DFT results

formula	space group	system	method	remark	result	expt.
NbVN2	P3m1	-	PW91	doubtful: it includes the strain energy of another functional's geometry	formation energy -0.82 eV/atom	-
BiCuSeO	P4/nmm, #129	under uniaxial strain of +1.6% in the [100] direction	DFT-PBE	-	calculated band gap 0.15 eV	unstrained BiCuSeO (ZrCuSiAs type, P4/nmm): band gap = 0.8 eV
Ge$_3$SiO$_8$	C2/m, #12	under uniaxial strain of -0.8% in the [100] direction	PBEsol+D3	-	energy relative to the unstrained cell 0.265 meV/atom; uniaxial stress, positive in tension -1.176 GPa	-
Pb$_3$P$_2$As$_4$I$_4$	P3m1, #156	-	DFT-PBEsol	doubtful: it includes the strain energy of another functional's geometry	formation energy 0.17 eV/atom	-
In$_4$NPAs$_2$	P$\bar{4}$2m, #111	at 0.5 GPa	GFN1-xTB (tight binding)	-	volume 24.2 Å³/atom	-
Sn$_2$CSi	P3m1, #156	-	DFT-PBEsol	-	density 6.007 g/cm³; mean distance to the nearest neighbour 2.244 Å; lattice constant a 3.248 Å; lattice constant c 16.80 Å; mean distance from the C site to its 4 nearest neighbours 2.076 Å	-
rutile TiO2	P42/mnm	-	DFT-PBE	-	lowest optical phonon at the zone centre (negative if imaginary) -101.6 cm⁻¹	-
Na$_2$TaNbO$_6$	R3, #146	-	SevenNet-l3i5 (machine-learned potential)	-	lowest optical phonon at the zone centre (negative if imaginary) 71.31 cm⁻¹	-
Na$_2$H$_4$NiSe$_2$O$_{10}$	P$\bar{1}$, #2	-1% equibiaxial strain in (100)	DFT-PBE	-	largest spin moment on one atom 1.604 μB; energy relative to the unstrained cell 0.746 meV/atom; mean in-plane stress, positive in tension -0.815 GPa	-
petedunnite (CaZnSi$_2$O$_6$)	-	-	DFT (LDA)	-	lattice constant a 9.729 Å; lattice constant b 8.796 Å; lattice constant c 5.210 Å; density 3.983 g/cm³; mean distance to the nearest neighbour 1.726 Å; β of the conventional cell 105.5 °	a = 9.803, c = 5.243 Å (powder X-ray diffraction, on the paper's own axes)
In$_2$SbAs	P$\bar{4}$m2, #115	uniaxial ε_[001] = +3%, ε$_⊥$ = 0	MACE-MPA-0 (machine-learned potential)	-	lowest optical phonon at the zone centre (negative if imaginary) 40.76 cm⁻¹	-
hexagonal WO3	P6/mmm	-	DFT-PBEsol	-	lattice constant a 7.407 Å; lattice constant c 3.808 Å; density 6.382 g/cm³; mean distance to the nearest neighbour 1.906 Å; shortest distance from W to another atom 1.904 Å	a = 7.298, c = 3.899 Å (powder, diffraction); WO3 (monoclinic, P21/c): density = 7.2 g/cm³
Sb$_2$Se$_2$Te	-	two-dimensional structure, uniaxially strained in-plane by +1.5%, normal to a shortest lattice vector	r2SCAN+D4	-	hole mass (harmonic mean over directions) 0.669 m_e	-
TiSiO4	P63mc	-	MACE-MPA-0+D3(BJ) (machine-learned potential)	without LO-TO splitting	highest zone-center phonon 1076 cm-1	-
AgAu$_2$In	F$\bar{4}$3m, #216	-	MACE-MPA-0 (machine-learned potential)	-	formation energy -0.09 eV/atom	-
LaBiAl$_2$O$_6$	Fm$\bar{3}$m, #225	-	HSE06@PBE	-	calculated band gap 3.81 eV	-
Pb$_5$SnS$_4$Se$_2$	P1, #1	-	DFT (r2SCAN)	doubtful: it includes the strain energy of another functional's geometry	formation energy -0.64 eV/atom	-
Sc$_2$GaN$_3$	P$\bar{3}$m1, #164	-	DFT-PBE	-	volume 10.9 Å³/atom	-
LaGaO$_3$	Imma, #74	under uniaxial strain of +0.75% in the [001] direction	DFT-PBE	-	longest distance from La to its first shell of neighbours 2.515 Å; mean transverse strain -0.230 %	-
Pu2C3-type Lu$_2$C$_3$	-	-	SCAN	-	density of states within about 0.4 eV of the Fermi level 0.290 states/eV per atom	-
NbMo2N3	P-6m2	-	DFT-PBE	doubtful: it includes the strain energy of another functional's geometry	energy relative to the P-3m1 order 1.925 meV/atom	-
Li$_3$Co$_3$OF$_7$	Cm, #8	-	DFT (r2SCAN)	-	largest spin moment on one atom 2.720 μB	-
InSe	Pnnm, #58	-	r2SCAN0	-	calculated smallest direct gap 2.652 eV	InSe (layered): smallest direct gap = 1.42 eV (optical)
WMoCuAl5	P4/mmm	-	DFT-PBE	-	formation energy -0.20 eV/atom	-
Mg$_3$ZnO$_4$	P$\bar{6}$m2, #187	-	HSE06@PBE	-	calculated band gap 4.01 eV	-
double perovskite Ba$_2$CaMoO$_6$	-	-	HSE06@PBE	-	calculated band gap 3.87 eV	-
PbSnO$_3$	Pm$\bar{3}$m, #221	lattice parameters set to PbTiO$_3$ values	vdW-DF-C09	-	electron effective mass 0.28 m_e	-
GaN	-	at 9 GPa	DFT-PBEsol	-	mean electronic relative permittivity 5.777; long-wavelength refractive index (mean over directions) 2.404; birefringence (extraordinary less ordinary index) 0.037	GaN (P63mc) at ambient pressure: electronic permittivity = 5.35; GaN (hexagonal, P63mc) at ambient pressure: refractive index = 2.33 (at 1240 nm, at 1 eV)
Hg2SeTe	Amm2	on the lattice of Cd2SeTe	MS2	-	density of states within about 0.2 eV of the Fermi level 0.319 states/eV per atom; mean Fermi velocity 7.093 10⁵ m/s	-
PbNiAsO4	P-1	-	PBE+U	-	formation energy -1.38 eV/atom	-
TaMoN$_2$Br$_2$	P$\bar{6}$m2, #187	lattice parameters set to TaMoN$_2$I$_2$ values	PBE+D3(BJ)	-	density of states within about 0.2 eV of the Fermi level 0.988 states/eV per atom; spin polarisation near the Fermi level 0.39 %; largest spin moment on one atom 0.139 μB	-
Ir$_2$Cu	P4/mmm, #123	-	DFT-PBEsol	-	bulk modulus 225 GPa	-